Formula, Symmetry, System, Theory, Remark, Volume [Å³ per atom], experiment
trigonal Ga2AlAsSb2, #156, +2.25% uniaxial strain along [0001], LAK, -, 28.9, -
CuAuS4Cl2, C2, -, HSE06+D3, -, 24.0, -
orthorhombic ordered Ba0.5Ca0.5Mo2O4, #38, +1.2% uniaxial strain along [001], PET-OMat-S (machine-learned potential), doubtful: it relaxed to a cell whose proportions differ from the given one's by over 8%, 13.6, -
tetragonal indium aluminum antimonide In6AlSb7, #119, -, PET-MAD-S 1.6 (machine-learned potential), -, 34.1, -
Zr2TiPt, P4/mmm, -, r²SCAN, -, 19.2, -
monoclinic PdSiS4, #12, -, optB86b-vdW, -, 18.5, -
orthorhombic cesium silver arsenide Cs2AgAs, #63, +3% biaxial strain in the (001) plane, r2SCAN+D4, -, 37.7, -
tetragonal intermetallic BaAuSn3, #107, -, HSE, -, 28.5, "volume = 27.75 Å³/atom (293 K, diffraction)"
monoclinic ordered Ga0.25Al0.75As, #6, -, PET-OMAD-S (machine-learned potential), -, 22.9, -
SrAlGaGe2, I-4m2, -, r²SCAN, doubtful: it relaxed to a cell whose proportions differ from the given one's by over 8%, 22.4, -
tetragonal Li2PbGeS4, #121, +1.2% uniaxial strain along [001], PET-OMAD-S (machine-learned potential), -, 20.4, -
orthorhombic barium platinum phosphide BaPt2P4, #71, -, HSE, -, 19.7, -
rhombohedral intermetallic LaAuPd2, #160, -, OFR2, -, 21.0, -
half-Heusler lithium zinc arsenide, -, -, r²SCAN, -, 17.2, -
tetragonal tantalum palladium antimonide Ta2PdSb3, #115, -, r2SCAN+SOC, -, 20.3, -
monoclinic ordered CsK0.5Rb0.5O2Cl, #8, -, BEEF-vdW, -, 30.6, -
orthorhombic carbon disulfide, #64, at 6 GPa, rVV10, -, 18.7, -
orthorhombic intermetallic WCo, #51, -, PET-MAD-S 1.6 (machine-learned potential), -, 12.9, -
trigonal In3Al3P5Bi, #156, -, PET-MAD-S 1.6 (machine-learned potential), -, 24.6, -
cubic BaSrZnMoO6, #216, -, GGA-PBEsol, -, 12.7, -
cubic cobalt distannide, #225, +1% biaxial strain in the (001) plane, GGA-PBEsol, -, 19.3, unstrained CoSn2 (I4/mcm): volume = 18.42 Å³/atom (diffraction)
orthorhombic ordered In0.25Ga0.75P0.75As0.25, #38, +0.5% uniaxial strain along [001], MACE-MPA-0+D3(BJ) (machine-learned potential), -, 22.3, -
TaRu, Pnma, -, PET-OMat-S (machine-learned potential), -, 16.2, TaRu (P4/mmm): volume = 15.37 Å³/atom (diffraction)
rhombohedral Ge3C, #160, -2.25% uniaxial strain along [11-20], r²SCAN, -, 17.0, -